Simulation summary

- GeB2Se5 (space group C2, no. 5): r²SCAN+rVV10 atomic volume 20.1 A^3/atom
- Mo2CrO6 (space group P21/c, no. 14): r²SCAN+U atomic volume 10.9 A^3/atom
- In2Fe4O9 (space group R-3c, no. 167): r²SCAN+U atomic volume 11.4 A^3/atom
- Nb5N2 (space group P-1, no. 2): DFT-r2SCAN atomic volume 14.2 A^3/atom
- Sc3SrAs3 (space group P4/mmm, no. 123): DFT-r2SCAN atomic volume 24.9 A^3/atom
- ZrBeTe (space group P-3m1, no. 164): DFT-r2SCAN atomic volume 21.5 A^3/atom
- SnZnN2 (space group Pmc21, no. 26): r²SCAN+rVV10 atomic volume 13.3 A^3/atom
- Ni2B (space group Fm-3m, no. 225): DFT-r2SCAN atomic volume 9.3 A^3/atom [experimental value: Ni2B (I4/mcm): volume 8.82 Å³/atom (diffraction)]
- VTi2O6 (space group P21/c, no. 14): r²SCAN+U atomic volume 10.1 A^3/atom
- Sc2B3N5 (space group P21, no. 4): DFT-r2SCAN atomic volume 9.8 A^3/atom
- CuTaLaSi (space group C2/m, no. 12): DFT-r2SCAN atomic volume 20.6 A^3/atom
- Pb5O4 (space group Pmmn, no. 59): r²SCAN+rVV10 atomic volume 21.1 A^3/atom
- NiAs-type MgSe: r²SCAN+rVV10 atomic volume 21.2 A^3/atom
- TaS3 (space group P21/m, no. 11): r²SCAN+rVV10 atomic volume 18.1 A^3/atom [experimental value: TaS3 (C2/m): volume 19.46 Å³/atom (293 K, diffraction)]
- Ti7WCo16Si8 (space group Fm-3m): DFT-r2SCAN atomic volume 11.7 A^3/atom
- NbBi3O5 (space group P21/c, no. 14): r²SCAN+rVV10 atomic volume 17.2 A^3/atom